Compound & Space group & Case & Theory & Average volume per atom [Å³/atom] & experimental value \\
\hline
orthorhombic CPb$_3$ & Pmmn & - & GGA-PBEsol & 27.9 & - \\
cubic CoTa$_7$ & Pm$\bar{3}$ & -0.75% biaxial strain in the (001) plane & r2SCAN meta-GGA & 17.2 & - \\
tetragonal GeO$_2$ & I4$_1$/amd & - & GGA-PBEsol & 10.5 & GeO2 (P42/mnm): volume = 9.26 Å³/atom (diffraction) \\
inverse Heusler CoMn$_2$Ge & F$\bar{4}$3m & - & DFT-LDA & 10.9 & - \\
BaCu2S2 & I4/mmm & +1.5% uniaxial strain along [110] & PET-MAD-S 1.6 (machine-learned potential) & 19.1 & unstrained BaCu2S2 (Pnma): volume = 19.51 Å³/atom (diffraction) \\
tetragonal AlGaRh$_2$Fe$_2$Ti$_2$ & P$\bar{4}$m2 & - & BEEF-vdW & 13.4 & - \\
orthorhombic Sn$_5$Ba$_3$ & Cmcm & +2% biaxial strain in the (001) plane & GGA-PBEsol & 34.7 & unstrained Sn5Ba3 (Cmcm): volume = 34.51 Å³/atom (diffraction) \\
Ta2Se & P4/nmm & - & BEEF-vdW & 19.8 & volume = 18.67 Å³/atom (diffraction) \\
monoclinic SnZn$_2$Ba$_2$ & C2/c & - & SevenNet-0 (machine-learned potential) & 31.7 & - \\
TiZrVTe6 & Cm & - & r2SCAN+rVV10 & 28.1 & - \\
hexagonal AlCo$_5$ & P$\bar{6}$2m & at 8 GPa & PET-OMat-S (machine-learned potential) & 10.7 & - \\
tetragonal Al$_4$Co$_3$Pt & P4/mmm & +0.75% uniaxial strain along [110] & GGA-PBEsol & 12.1 & - \\
TiSnTaS6 & P3m1 & -1% uniaxial strain along [11-20] & rVV10 & 20.9 & - \\
rhombohedral Nb$_5$CN$_4$ & R$\bar{3}$m & - & MACE-MPA-0 (machine-learned potential) & 11.1 & - \\
Fe5Co3PtNi & P4mm & - & GGA-PBEsol & 11.4 & - \\
CsRb3P2Br10 & Pmm2 & - & r2SCAN+D4 & 35.9 & - \\